Simulation summary

| Compound | Space group | Case | Functional | Remark | Result | lab value |
|---|---|---|---|---|---|---|
| cubic Si1 Ta6 W1 | #200 | - | r²SCAN | - | Voigt-Reuss-Hill Poisson ratio ν_VRH 0.312; longitudinal sound velocity vl (polycrystalline) 4.627 km/s; transverse acoustic velocity vT in polycrystalline form 2.419 km/s; elastic-constant Debye temperature TD 312.2 K | - |
| delafossite ScCuO2 | R-3m | +4.5% biaxial strain in the (11-20) plane, other dimensions held | rigid-ion Morse (force field) | - | strain-induced change in total energy 59.84 meV atom⁻¹; direction-averaged in-plane stress σip (positive for tension) 14.36 GPa | - |
| triclinic C₁₂H₁₂P₂S₂ | #2 | at 3 GPa | HSE06+D3 | - | calculated E_gap 2.35 eV | - |
| Zr2NbSi2 | P4/mbm | -1.2% uniaxial strain along [110] | MACE-MPA-0 (machine-learned potential) | - | strain-induced change in total energy 1.977 meV atom⁻¹; uniaxial tensile stress (negative in compression) -2.981 GPa | - |
| Ca2PdH4 | I4/mmm | - | SOGGA11 | - | electron effective mass 0.19 m₀ | - |
| triclinic C₅H₅N₃O | #2 | at 6 GPa | HSE06+D3(BJ) | - | lowest q = 0 optical phonon frequency ν_opt (minus sign if imaginary) 69.77 cm-1 | - |
| cubic Ga1 Ni1 S8 W4 | #216 | - | HSE06 | - | volume per atom 17.1 Å3/atom | - |
| tetragonal Au1 Cu1 F6 K2 | #139 | - | r²SCAN | - | volume per atom 15.2 Å3/atom | - |
| tetragonal Ag1 W1 Zr2 | #123 | - | MACE-MPA-0 (machine-learned potential) | - | formation energy from the elements -0.01 eV per atom | - |
| Sc5In3 | P4/mmm | - | TM | - | DOS near EF (about ±0.2 eV) 1.045 states/eV per atom | - |
| Ba6Zn2CdIn3 | Immm | - | HSE06 | - | DOS near EF (about ±0.4 eV) 0.680 states/eV per atom | - |
| tetragonal Be1 Fe1 Si1 | #107 | on the lattice of BeOsSi | HSE06 | - | calculated E_gap 1.18 eV | - |
| hexagonal triiron tetraselenide | #176 | on the lattice of Ti3Se4 | r²SCAN | - | net magnetization 1.26 Bohr magnetons per atom | unstrained Fe3Se4 (C2/m): saturation moment per atom = 0.1671 μB (powder, experimental value quoted from Tewari 2020) |
| MgGa2O4 | R3m | - | r²SCAN | - | volume per atom 10.3 Å3/atom | - |
| monoclinic Ag2 S4 Si1 Zn1 | #7 | at 6 GPa | HSE06 | - | calculated lowest direct bandgap 3.323 eV; directional harmonic mean hole mass ⟨1/mh*⟩⁻¹ 0.770 m₀ | Ag2 S4 Si1 Zn1 (Pc) at ambient pressure: optical gap = 3.28 eV (at an unstated temperature, by diffuse reflectance spectroscopy) |
| Bi4 Ge1 Se8 Sn1 | - | sheet, +2% biaxial strain in its plane | BLYP+D3(BJ) | doubtful | work function Φ 5.47 eV | - |
| orthorhombic Co2 Ni1 Pd6 | #69 | -1.5% biaxial strain in the (001) plane | r²SCAN | - | maximum distance from Pd to its first-shell neighbors 2.833 Å; strain along the (001) plane normal 1.912 % | - |
| hexagonal Hg3 S2 Te1 | #186 | - | Stillinger-Weber (force field) | - | C44 17.67 GPa; Voigt-Reuss-Hill Poisson ratio ν_VRH 0.357; longitudinal sound velocity vl (polycrystalline) 3.154 km/s; transverse acoustic velocity vT in polycrystalline form 1.485 km/s; elastic-constant Debye temperature TD 164.7 K | - |
| orthorhombic Mn1 Ta5 | #65 | -3% biaxial strain in the (001) plane | SCAN+rVV10 | - | DOS near EF (about ±0.2 eV) 0.946 states/eV per atom | - |
| Hg3ZnSTe3 | R3m | - | PET-OMat-S (machine-learned potential) | - | B0 38 GPa | - |
| Ca2SnPbAsP | P4mm | - | HISS | - | calculated E_gap 0.00 eV | - |
| monoclinic Co2 Ti5 | #15 | +1% uniaxial strain along [010] | HSE12s | doubtful: the average over energy may be far from the value at the Fermi level itself, and can even change the other way | DOS near EF (about ±0.4 eV) 0.465 states/eV per atom | - |
| rhombohedral Co4 Pd1 | #166 | - | HSE06 | - | DOS near EF (about ±0.2 eV) 0.514 states/eV per atom; spin polarisation near the Fermi level -57.98 %; largest local spin magnetic moment μ_spin 2.084 μ_B | - |
| trigonal boron monosulfide | #164 | - | r2SCAN+D3(BJ) | - | volume per atom 13.8 Å3/atom | - |